rock-salt ZrN (Fm-3m); optB88-vdW; ΔE_f: -2.02 eV/atom [observed: formation enthalpy -365.3 kJ/mol (298.15 K)]
orthorhombic hafnium titanium niobium nitride (Hf2TiNb2N5) (Immm); DFT-PBEsol; near-Fermi-level density of states (DOS, window half-width ≈ 0.2 eV): 0.434 states/eV per atom
MgZnTe2 (P3m1); DFT-PBE; K_0: 38 GPa
hexagonal V2SeS (P-6m2); PET-MAD-S 1.6 (machine-learned potential); ΔE_f: -0.79 eV/atom
orthorhombic Sc-Ta-Ni-Ga compound ScTaNi2Ga2 (Pmc21); MACE-MPA-0 (machine-learned potential); average volume per atom: 15.0 Å^3/atom
monoclinic SiGeO4 (P21/c); DFT-PBEsol; computed band gap E_g: 2.46 eV
tetragonal Ge3C (P-4m2); DFT-PBE; K_0: 92 GPa
Ca3ZrCAs2 (P-6m2); DFT-PBEsol (remark: doubtful); near-Fermi-level density of states (DOS, window half-width ≈ 0.2 eV): 0.431 states/eV per atom
orthorhombic hafnium tin oxide (Hf3SnO8) (Pmmm); WC; computed band gap E_g: 1.96 eV
tetragonal scandium aluminum nitride (Sc2AlN3) (I-4m2); vdW-DF-cx; computed direct gap E_g,dir: 2.371 eV
wurtzite aluminum antimonide; HSE06@PBE; computed band gap E_g: 1.58 eV [observed: AlSb (zincblende, F-43m): band gap 1.58 eV (300 K)]
molybdenum rhenium sulfide (MoReS4), freestanding sheet; DFT-r2SCAN (remark: doubtful: it includes the strain energy of another functional's geometry); ΔE_f: -0.65 eV/atom
rhombohedral barium scandium titanium oxide (BaSc2TiO6) (R32); DFT-PBE; average volume per atom: 13.6 Å^3/atom
tetragonal silver lithium copper sulfide (AgLiCuS2) (I-4m2); DFT-PBEsol; cell parameter a: 3.639 Å; cell length c: 11.77 Å; ρ_calc: 5.169 g/cm^3; average nearest-neighbour interatomic distance: 2.440 Å; shortest Li–neighbor distance in the first coordination shell: 2.302 Å; distance from lithium to the furthest atom in its first coordination sphere: 2.573 Å
hexagonal scandium manganese phosphide (Sc2Mn12P7) (P-6); DFT-PBE; ΔE_f: -0.72 eV/atom
cubic Nb-W compound NbW (Pm-3m); DFT-PBE (remark: without LO-TO splitting); highest phonon wavenumber at q = 0 (without LO–TO splitting): 228 1/cm
cubic double perovskite barium iron molybdate; PBE+U; ΔE_f: -2.54 eV/atom
tetragonal lead iron tin oxide (PbFe2SnO6) (P4/mmm), at 6 GPa; DFT-PBEsol; cell parameter a: 3.764 Å; cell length c: 7.517 Å; ρ_calc: 8.321 g/cm^3; average nearest-neighbour interatomic distance: 2.028 Å
hexagonal sodium lithium sulfide (NaLiS2) (P63/mmc), +3% biaxial strain in the (0001) plane, other dimensions held; GW (G₀W₀@PBE); computed direct gap E_g,dir: 2.700 eV
tetragonal zinc manganite (I41/amd), +2.4% uniaxial strain along [001]; DFT (LDA) (remark: not the ground state); highest spin magnetic moment among all atomic sites: 3.367 μ_B
Mo2SeTe3, sheet, +0.5% uniaxial strain in its plane, at right angles to a shortest lattice vector; Stillinger-Weber (force field); E_strained − E_unstrained: 0.232 meV atom⁻¹; uniaxial stress (tension positive): 0.421 N/m
trigonal magnesium cadmium zinc oxide (Mg2CdZn3O6) (P3m1), +1% biaxial strain in the (11-20) plane; PBEsol+D3; electron band mass: 0.24 mₑ
rhombohedral Ti3CN (R-3); WC; near-Fermi-level density of states (DOS, window half-width ≈ 0.2 eV): 0.725 states/eV per atom
orthorhombic Ni-Ga-Bi compound Ni6GaBi (Pmm2), +1.5% biaxial strain in the (010) plane; DFT-PBE; average volume per atom: 12.9 Å^3/atom
hexagonal NbPI (P-6m2); PBE+D3(BJ); average volume per atom: 21.7 Å^3/atom
monoclinic scandium manganese tungsten oxide (ScMnWO6) (C2/c); PBE+U; average volume per atom: 11.8 Å^3/atom
tetragonal Al-Pt compound AlPt2 (I4/mmm); DFT-r2SCAN; average volume per atom: 14.6 Å^3/atom
orthorhombic tantalum niobium nitride (TaNbN2) (Pmm2), Pmm2 order with 33% unlike pairs; DFT (LDA); average volume per atom: 10.5 Å^3/atom
tetragonal iron nickel silicide (FeNiSi4) (P4/mmm); DFT-PBEsol; average volume per atom: 12.7 Å^3/atom
indium antimonide-I; DFT-r2SCAN; average volume per atom: 35.3 Å^3/atom [observed: volume 34.12 Å³/atom (diffraction)]
m-zirconia, +1.5% biaxial strain in the (001) plane; HSE06@PBE; computed band gap E_g: 5.51 eV [observed: unstrained ZrO2 (P21/c): band gap 5.5 eV]
tetragonal strontium calcium tin oxide (Sr2CaSn3O9) (P4/mmm), at 4.5 GPa; DFT-PBEsol (remark: doubtful); directional harmonic mean hole mass ⟨1/m_h*⟩⁻¹: 0.995 mₑ